DFT results

DFT-PBEsol gives CoGaGe (P4/nmm) a lowest zone-centre optic mode frequency (negative when imaginary) of 111.7 cm⁻¹.

SCAN gives CoPtCuAl5 (P4mm) a N(E) within ~0.2 eV of E_F of 0.321 states/eV per atom, a spin polarization near the Fermi level of 7.34 % and a largest single-site spin moment (m_max) of 0.862 μB.

SOGGA gives As4Ca3Cd2 (C2/m) a calculated VBM–CBM gap of 0.00 eV.

DFT-PBEsol gives Fe5CoPd3Pt (Pmm2) a length of lattice vector a of 2.660 angstrom, a length of lattice vector b of 3.628 angstrom, a lattice constant c of 13.28 angstrom, a crystallographic density D_x of 11.04 g/cm3 and a mean nearest-neighbour (NN) spacing of 2.550 angstrom.

rev-vdW-DF2 predicts that BiSe2 (C2/m) (+0.75% biaxial strain parallel to (001)) has a calculated VBM–CBM gap of 0.57 eV.

AM05 predicts that LiS3Ta (Pnma) (+3% biaxial strain parallel to (010)) has a hole effective mass (harmonic mean over directions) of 1.472 m_e.

HISS gives Mg3Zn2S2Te3 (Imm2) a calculated smallest direct gap of 2.740 eV.

DFT-HSE06 predicts that LiAgVF6 (P312) (on the lattice of NaLiVF6) has a magnetic moment of 0.11 Bohr magnetons per atom.

DFT-PBEsol gives GaAl3As2P2 (Pm) (-3% uniaxial strain along [010]) a V/N of 21.2 A^3/atom.

DFT-PBEsol gives Al4Ge2PdSc2 (I4/mmm) a N(E) within ~0.2 eV of E_F of 0.355 states/eV per atom.

PET-OMAD-S (machine-learned potential) predicts that stannite Cu2GeTe4Zn (+1% biaxial strain parallel to (110)) has a V/N of 27.1 A^3/atom.

DFT-HSE06 predicts that CdPb2Se4Zn (Pm) (at a pressure of 2 GPa) has a length of lattice vector a of 6.447 angstrom, a length of lattice vector b of 4.129 angstrom, a lattice constant c of 8.981 angstrom, a crystallographic density D_x of 6.318 g/cm3, a mean nearest-neighbour (NN) spacing of 2.584 angstrom and a smallest first-neighbour distance of zinc of 2.455 angstrom.

DFT-PBEsol gives α-Cd3P2 (P42/nmc) a V/N of 23.2 A^3/atom. When Cd3P2 (Pn-3m) is measured, the volume is 22.25 Å³/atom (diffraction).

PET-OMAD-S (machine-learned potential) predicts that ε-Ag3Sn (Pmmn) has a V/N of 18.1 A^3/atom. When Ag3Sn (Pmmn) is measured, the volume is 18.49 Å³/atom (diffraction).

PBEsol+D3(BJ) predicts that Ag2Cu7 (P-31m) (remark: doubtful: it includes the strain energy of another functional's geometry) has a formation energy of 0.11 eV/atom.

B3LYP predicts that AgS2Sc (P3m1) has an incompressibility of 64 GPa.